First-principles data

When unstrained SnMnCu2S4 (I-42m) is measured, the ordered moment is 4.28 μB (single crystal, for Mn, 2 K, single-crystal neutron diffraction). Within r²SCAN, stannite-type SnMnCu2S4 (+1% biaxial strain in the (110) plane) is found to have a maximum local spin moment of 4.319 μB, an E(ε) − E(0) of 1.542 meV per atom and an average in-plane stress (tensile positive) of 1.224 GPa.
In4Al2As3Sb3 (P3m1) was studied in MACE-MPA-0 (machine-learned potential), where its wavenumber of the lowest-lying optical phonon at the Brillouin zone centre (negative if imaginary) equals 24.40 cm⁻¹.
Within GGA-PBEsol, GaLiCs2Cl6 (No. 164) is found to have a harmonic average of the effective mass of holes over crystal directions of 1.941 mₑ, a Voigt–Reuss–Hill shear modulus of 7.19 GPa, an E_Hill of 18.42 GPa, an elastic stiffness constant C11 of 28.58 GPa and an elastic stiffness constant C12 of 9.60 GPa.
ZnRbSbCl6 (No. 149) was studied in HSE06+BSE, where its Eb^exc of the direct-exciton ground state equals 0.979 eV, its excitation energy of the lowest-lying bright excitonic state equals 3.344 eV and its n at 589 nm including e–h interaction equals 2.102.
BiTlMgCl6 (No. 149) was studied in LDA (remark: doubtful: it relaxed to a cell whose proportions differ from the given one's by over 8%), where its bulk modulus equals 24 GPa.
As measured, unstrained InCuSe2 (chalcopyrite, I-42d) has a = 5.79, c = 11.62 Å and a density of 5.77 g/cm³. α-InCuSe2 (+0.8% uniaxial strain along [110]) was studied in r²SCAN, where its a equals 5.827 Å, its unit cell dimension c equals 11.61 Å, its mass density equals 5.667 g/cc, its ⟨dNN⟩ equals 2.473 Å, its min. Cu–1NN distance equals 2.424 Å and its longest Cu–X distance (X = first-shell neighbor) equals 2.426 Å.
Within rVV10, SnIn4Se7 (P-3m1) (remark: without LO-TO splitting) is found to have a highest optical phonon frequency at Γ of 182 cm⁻¹.
Within PBEsol+DMFT, Ga2Cu3Ni (No. 164) is found to have a largest local d moment surviving at long times in the paramagnet of 0.272 μB, a maximum instantaneous local moment of a d shell of 1.025 μB and a mass enhancement m*/m of 1.631.
AlGa3N2P2 (No. 8) was studied in HSE, where its theoretical energy gap equals 0.85 eV.
Within r²SCAN, B1 NbC (+2% biaxial strain in the (110) plane) is found to have an electronic density of states near the Fermi level (within about 0.2 eV) of 0.365 states/eV per atom, an avg. Fermi velocity vF of 8.129 10⁵ m/s, an intraband plasma frequency ωp (isotropic average) of 7.481 eV, an orientationally averaged ρλ figure of merit of 7.304 10⁻¹⁶ Ω m² and an average in-plane stress (tensile positive) of 11.71 GPa.
Within r²SCAN, GaBiO3 (No. 161) is found to have an a of 5.528 Å, a unit cell dimension c of 13.74 Å, a mass density of 8.949 g/cc and a ⟨dNN⟩ of 1.998 Å.
AlCuRh2 (No. 225) was studied in HSE (remark: without LO-TO splitting), where its highest optical phonon frequency at Γ equals 302 cm⁻¹.
Within LDA, Al3Ir3TiHf2Mg3 (No. 44) (+1.5% biaxial strain in the (001) plane) is found to have a theoretical lowest direct bandgap of 1.200 eV.
Within PBEsol+DMFT, Pt3PdCo4 (No. 139) is found to have a largest local d moment surviving at long times in the paramagnet of 1.547 μB, a maximum instantaneous local moment of a d shell of 1.893 μB and a mass enhancement m*/m of 3.996.
MoMnTi (No. 74) was studied in LDA, where its theoretical energy gap equals 0.00 eV.
Within GGA-PBEsol, TaNbMoNi (F-43m) is found to have a bulk modulus of 223 GPa.
As measured, TaLuO4 (P2/c) has a = 5.237, b = 5.424, c = 5.058 Å (M'-type fergusonite, P2/a, ceramic, P2/a setting, powder XRD, on the paper's own axes). As measured, TaLuO4 (phase not stated) has a density of 9.75 g/cm³. M'-TaLuO4 was studied in r²SCAN, where its mass density equals 9.718 g/cc, its ⟨dNN⟩ equals 1.972 Å, its a equals 5.068 Å, its cell length b equals 5.423 Å, its unit cell dimension c equals 5.252 Å and its β (conventional cell) equals 96.15 degrees.
AcScTeO6 (P312) (+2% uniaxial strain along [0001]) was studied in r²SCANh, where its atomic volume equals 14.8 Å³ per atom.
Cu2Ir (No. 189) was studied in MACE-MPA-0 (machine-learned potential), where its Voigt–Reuss–Hill shear modulus equals 25.75 GPa, its E_Hill equals 73.75 GPa, its elastic stiffness constant C11 equals 226.7 GPa, its elastic stiffness constant C12 equals 172.0 GPa, its elastic stiffness constant C13 equals 126.5 GPa and its elastic stiffness constant C33 equals 332.8 GPa.
BaGeF6 (No. 166) was studied in HSE, where its theoretical lowest direct bandgap equals 8.509 eV.
Cr2W (No. 69) was studied in HSE, where its atomic volume equals 12.8 Å³ per atom.
In experiments on Pt2Nb (Immm), the volume is 15.60 Å³/atom (diffraction). Pt2Nb (No. 139) was studied in r²SCAN, where its atomic volume equals 16.2 Å³ per atom.
NaZnAs (P-6m2) was studied in PET-MAD-S 1.6 (machine-learned potential), where its atomic volume equals 22.5 Å³ per atom.
LiThNTe (R-3m) was studied in GGA-PBEsol (remark: doubtful), where its direction-averaged optical dielectric constant equals 7.823 and its static refractive index n(0) averaged over directions equals 2.797.